LDA predicts that a free-standing 2D crystal of PdLi2Br6 (space group P-31m, #162) (4 layers) has a calculated E_g^dir of 1.147 eV. HSE12 gives the (100) surface of SrHN (space group I4mm) (9.4 Å film) a calculated E_g^dir of 1.400 eV. HISS predicts that PtK2Sb2(100) surface (space group Cmcm, #63) (13.8 Å film) (remark: doubtful: the cells may differ in a second way, such as a distortion that only some of them made, so their differences needn't come from the stated change) has a calculated E_g^dir of 1.597 eV. GW (G0W0 from HSE06) gives a sheet of SbSeCl (space group P63mc) (3 layers) (remark: doubtful) a calculated E_g^dir of 1.174 eV. sX-LDA gives Cu2BeBr4(100) surface (space group I-42m, #121) (8.4 Å film) a calculated E_g^dir of 4.400 eV. HISS gives IrP2 (space group P21/c) a calculated E_g^dir of 2.451 eV. r²SCAN predicts that the (010) surface of K2HgCl4 (space group C2/m) (8.3 Å film) has a calculated E_g^dir of 3.494 eV. TASK gives AlGaPAs(11-20) surface (space group P3m1, #156) (3.9 Å film) a calculated E_g^dir of 3.022 eV. HSE06 predicts that Pb7S3Se4(110) surface (space group C2/m, #12) (8.3 Å film) has a calculated E_g^dir of 1.621 eV. LDA predicts that a free-standing 2D crystal of SiSSe (space group P2_1/c, #14) (2 layers) has a calculated E_g^dir of 2.867 eV. EV93 predicts that the (11-20) surface of HgZn4Se2Te3 (space group R3m) (4.2 Å film) has a calculated E_g^dir of 2.182 eV. HSE06 gives ULi6O6 (space group R-3m, #166) a calculated E_g^dir of 4.146 eV. HSEsol+SOC gives ZnLaPO(101) surface (space group P4/nmm, #129) (3.6 Å film) a calculated E_g^dir of 2.596 eV. In the lab, bulk ZnLaPO (P4/nmm) shows a band gap of 1.5 eV (approximate). HSE06 predicts that Ga5PAs3Sb(010) surface (space group Cm, #8) (8.1 Å film) has a calculated E_g^dir of 1.810 eV. HISS predicts that AlGaInP3(110) surface (space group Cmc2_1, #36) (7.7 Å film) has a calculated E_g^dir of 2.972 eV. r2SCAN+D4 predicts that Cd4MgSe5(010) surface (space group Cm, #8) (6.4 Å film) has a calculated E_g^dir of 2.111 eV. HSEsol predicts that CuThPO(100) surface (space group P4/nmm, #129) (7.7 Å film) has a calculated E_g^dir of 0.665 eV. HSE06 gives AlCd2AgO4 (space group I-42m, #121) a calculated E_g^dir of 1.778 eV. HSE03 predicts that GaInS2 (space group Cm, #8) has a calculated E_g^dir of 2.656 eV. HSE06 gives Cd3SeTe2 (space group Cc, #9) a calculated E_g^dir of 1.404 eV. evGW0@r2SCAN predicts that a free-standing 2D crystal of AlB3N2P2 (space group Cm, #8) (1 layer) has a calculated E_g^dir of 4.408 eV. HISS+SOC gives Bi2Co2TaSc(100) surface (space group Pmn2_1, #31) (4.3 Å film) a calculated E_g^dir of 0.821 eV. r2SCAN+SOC gives GaAgScLa(110) surface (space group F-43m, #216) (5.1 Å film) (remark: doubtful: the gap is so narrow that the bands may be crossed or inverted) a calculated E_g^dir of 0.202 eV. HSE12 gives Hg2SeTe(100) surface (space group Pmn2_1, #31) (9.0 Å film) a calculated E_g^dir of 1.537 eV. HSE06 gives the (001) surface of BaHfSe3 (space group Cmcm) (5.2 Å film) a calculated E_g^dir of 2.291 eV. HSE06 predicts that the (101) surface of Rb2ZrCl4Br2 (space group I4/m) (6.0 Å film) has a calculated E_g^dir of 4.685 eV. In experiments on bulk Rb2ZrCl4Br2 (alloy, Fm-3m), the optical gap is 3.78 eV (optical band gap). HISS predicts that IrSbAs (space group P2_1/c, #14) has a calculated E_g^dir of 1.648 eV. HSEsol gives Bi2BaO6(010) surface (space group Fddd, #70) (6.1 Å film) a calculated E_g^dir of 2.837 eV. Experimentally, bulk Bi2BaO6 (P-31m) has an optical gap of 1.93 eV (diffuse reflectance). OFR2 predicts that CdMgO2 (space group Pmmn, #59) has a calculated E_g^dir of 1.783 eV. HSE06 gives a (001)-cut slab of TiNa2O3 (about 8 Å thick, with Ag for the outermost Na) a calculated E_g^dir of 3.907 eV. GGA-PBEsol predicts that ThAsS(100) surface (space group P4/nmm, #129) (7.9 Å film) has a calculated E_g^dir of 0.486 eV. GGA-PBEsol gives HgCd2SeTe2(010) surface (space group Cmc2_1, #36) (7.8 Å film) a calculated E_g^dir of 1.125 eV.